Calculated properties

We ran r2SCAN+rVV10 on beta-SrGe(PO₄)₂ and found that its ρ_calc is 4.04 g/cm³, its energy relative to the most stable decomposition products is -26 meV per atom and its cohesive energy is 5.57 eV atom⁻¹.
We ran r2SCAN+rVV10 on monoclinic Au₂TlBi₂ (C2/m) and found that its shear modulus G is 17 GPa and its Young's modulus is 47 GPa.
When orthorhombic Y₄AgS₂ (Cmcm) is calculated with DFT-r2SCAN, the shear modulus G is 40 GPa and the Young's modulus is 102 GPa.
When the (010) facet of monoclinic Cu₂HgGeTeS₃ (Cm) is calculated with RPBE, the DFT (RPBE) adsorption energy for H* is 0.49 eV.
When the (101) surface of LiCrGeO4 (Imma) is calculated with HSE06, as a correction to r2SCAN+U+rVV10 (remark: about 0.4 eV more on a face of like energy), the HSE06 ionisation potential (IP) is 6.57 eV and the electron affinity χ of the lowest-energy surface calculated with HSE06 is 2.06 eV.
We ran DFT-r2SCAN on cubic BiPtSe (P2₁3) and found that its shear modulus G is 36 GPa and its Young's modulus is 96 GPa.
We ran DFT-r2SCAN on the (100) surface of Tl24Zn7GeCl40 (I-4m2) (remark: perhaps lowered by a distortion) and found that its surface energy per unit area is 0.2 J/m².
When NbF4 (I4/mmm) is calculated with DFT-r2SCAN, the ΔEf is -3.2 eV atom⁻¹.
When a neutral vacant oxygen site in monoclinic IrMoO₆ (P2₁/c) is calculated with DFT-r2SCAN, the vacancy-induced Δμ_tot is 2.23 μ_B.
We ran DFT-r2SCAN on rosiaite-type calcium metaantimonate and found that its ΔEf is -2.1 eV atom⁻¹.
When Bi3FeO6 (Cmc21) is calculated with DFT-r2SCAN, the ρ_calc is 8.43 g/cm³, the energy relative to the most stable decomposition products is 65 meV per atom and the cohesive energy is 4.18 eV atom⁻¹.
We ran r2SCAN+rVV10 on tetragonal BaNi₂Zn₉ (I4₁/amd) and found that its compression modulus is 87 GPa.
We ran DFT-PBEsol on the (110) surface of Nb5Cu (P4/mmm) and found that its surface energy per unit area is 2.4 J/m².
We ran r2SCAN+U on triclinic FeZrF₆ (P1̄) and found that its maximum magnetic moment on an individual atom is 3.48 μ_B, its magnetization is 0.00 T and its energy gain of the FM state over the most stable alternative spin configuration is -1 meV per magnetic atom.
We ran DFT-HSE06 on monoclinic InV₂O₆ (C2/m) and found that its maximum magnetic moment on an individual atom is 0.72 μ_B and its magnetization is 0.00 T.
As measured, TaSe2 (R3m) has a density of 8.6 g/cm³ (3R). When 3R-TaSe2 (R3m) is calculated with r2SCAN+rVV10, the ρ_calc is 8.40 g/cm³ and the energy relative to the most stable decomposition products is -73 meV per atom.
We ran DFT-HSE06 on Ag2HgGeSeS3 (Pc) and found that its theoretical energy band gap is 1.4 eV.
When monoclinic Zn₃In₂F₈ (C2/m) is calculated with a hybrid's calculation of manganese's light (HSE06 ΔSCF on r2SCAN+U's structure, scaled to measurement), the emission energy Eem of Mn²⁺ is 2.051 eV.
We ran DFT-r2SCAN on CsGdMgS3 (Cmcm) and found that its total magnetic moment per atom is 0.0 μ_B/atom.
When hexagonal CaPt₄In₆ (P6̄m2) is calculated with DFT-r2SCAN, the shear modulus G is 25 GPa and the Young's modulus is 71 GPa.
We ran r2SCAN+rVV10 on the (101) surface of Sc3OsC4 (Immm) and found that its surface energy per unit area is 2.4 J/m².
We ran DFT-r2SCAN on triclinic Bi₇Ta₃O₁₈ (P1) and found that its Eb (hydrogenic donor) is 6.0 meV, its effective Bohr radius of a hydrogenic donor is 17.3 Å and its static permittivity εs in the screened Coulomb potential of a point charge is 69.6.
When tetragonal Y₅CuTe₄ (I4/m) is calculated with r2SCAN+rVV10, the ρ_calc is 6.01 g/cm³, the energy relative to the most stable decomposition products is 34 meV per atom, the cohesive energy is 4.87 eV atom⁻¹ and the electronic density of states at the Fermi level N(EF) is 0.32 per eV per atom.
When Ca2H3Br (P-3m1) is calculated with DFT-HSE06, the theoretical energy band gap is 2.5 eV.
When orthorhombic SrCuScTe₃ (Cmcm) is calculated with DFT-r2SCAN, the shear modulus G is 19 GPa and the Young's modulus is 49 GPa.
We ran DFT-HSE06 on monoclinic CuCd₂AlS₄ (Cm) and found that its total magnetic moment per atom is 0.0 μ_B/atom.
We ran DD-r2SCANH with spin-orbit coupling on monoclinic HfSi₂O₆ (C2/c) and found that its theoretical energy band gap is 9.5 eV.
When C14 TaCr₂ is calculated with r2SCAN+rVV10, the shear modulus G is 91 GPa and the Young's modulus is 245 GPa.
We ran r2SCAN (on a learned potential's structures, which DFT didn't relax again where its forces were small, with any size correction from that potential's own relaxations) on Ba2NdSbO6 (R-3) (remark: here with no correction for the supercell's size) and found that its migration energy Em of Cu_i along the easiest route is 1.356 eV.
When hexagonal BaTcO₃ is calculated with r2SCAN+rVV10, the ΔEf is -2.5 eV atom⁻¹.
When the zinc interstitial in triclinic bismuth tantalate (P1̄) is calculated with the study of a defect (r2SCAN, against HSE06's band edges), the defect formation energy E_f (EF at midgap, most favorable chemical potentials) is 1.50 eV and the formation energy of the interstitial with the Fermi level at midgap, referenced to the pure element is 0.61 eV.
When monoclinic Nb₁₆V₁₅O₇₆(AsO₄) (Cm) is calculated with DFT-r2SCAN, the ΔEf is -2.7 eV atom⁻¹.